Calculated properties

rock-salt LaTe (space group Fm-3m) was studied in PET-MAD-S 1.6 (machine-learned potential) (remark: without LO-TO splitting), where its top zone-centre optical mode equals 143 cm^-1. ZnGeN2 (space group P-6m2) was studied in DFT-LDA (remark: without LO-TO splitting), where its top zone-centre optical mode equals 666 cm^-1. When ZnGeN2 (Pna21) is measured, the highest zone-centre phonon is 785.9 cm⁻¹ (single crystal, polarized micro-Raman). trigonal HfSiC₂ (space group P3m1, #156) was studied in MACE-MPA-0 (machine-learned potential) (remark: without LO-TO splitting), where its top zone-centre optical mode equals 720 cm^-1. Within RPBE, α-iron disilicide (remark: without LO-TO splitting) is found to have a top zone-centre optical mode of 539 cm^-1. Within DFT (PBEsol), cubic Li₃Ag (space group Fm3̄m, #225) (+1.6% (001) biaxial strain) (remark: without LO-TO splitting) is found to have a top zone-centre optical mode of 368 cm^-1. Within MACE-MPA-0 (machine-learned potential), orthorhombic TaNbMo₂P₄ (space group Pmm2, #25) (remark: without LO-TO splitting) is found to have a top zone-centre optical mode of 281 cm^-1. cubic BaSrMn₂O₆ (space group Fm3̄m, #225) was studied in PET-OMat-S (machine-learned potential) (remark: not the ground state; without LO-TO splitting), where its top zone-centre optical mode equals 516 cm^-1. Within MACE-MPA-0 (machine-learned potential), orthorhombic ZrTaSi (space group Ima2, #46) (remark: without LO-TO splitting) is found to have a top zone-centre optical mode of 290 cm^-1. Within DFT-LDA, wurtzite CdS (space group P63mc) (+6.75% shear strain between [11-20] and [0001]) (remark: without LO-TO splitting) is found to have a top zone-centre optical mode of 306 cm^-1. In experiments on CdS (F-43m), the highest zone-centre phonon is 246 cm⁻¹ (film, 4.1 nm, 100 K, in situ resonant Raman). Within MACE-MPA-0 (machine-learned potential), tetragonal Ba₃HfSn₂O₉ (space group P4/mmm, #123) (remark: without LO-TO splitting) is found to have a top zone-centre optical mode of 667 cm^-1. orthorhombic ordered AlP₀.₇₅As₀.₂₅ (space group Amm2, #38) (-3.6% (001) biaxial strain) was studied in GFN1-xTB (tight binding) (remark: without LO-TO splitting), where its top zone-centre optical mode equals 407 cm^-1. Within MACE-MPA-0 (machine-learned potential), monoclinic VInAs (space group C2, #5) (remark: doubtful: it relaxed to a cell whose proportions differ from the given one's by over 8%; without LO-TO splitting) is found to have a top zone-centre optical mode of 194 cm^-1. Within PET-OMat-S (machine-learned potential), tetragonal ordered GeS₀.₅Se₀.₅ (space group P4/mmm, #123) (remark: without LO-TO splitting) is found to have a top zone-centre optical mode of 136 cm^-1. Within PET-OMat-S (machine-learned potential), tetragonal CoAl₃ (space group P4/mmm, #123) (remark: without LO-TO splitting) is found to have a top zone-centre optical mode of 296 cm^-1. Within DFT (PBEsol), w-BN (space group P63mc) (-1.5% uniaxial strain along [11-20]) (remark: without LO-TO splitting) is found to have a top zone-centre optical mode of 1126 cm^-1. When unstrained BN (hexagonal, AA' stacking, P63/mmc) is measured, the highest zone-centre phonon is 1366 cm⁻¹ (Raman spectroscopy). Pb4TeSe3 (space group Pm-3m) (-3.6% uniaxial strain along [111]) was studied in GFN1-xTB (tight binding) (remark: without LO-TO splitting), where its top zone-centre optical mode equals 115 cm^-1.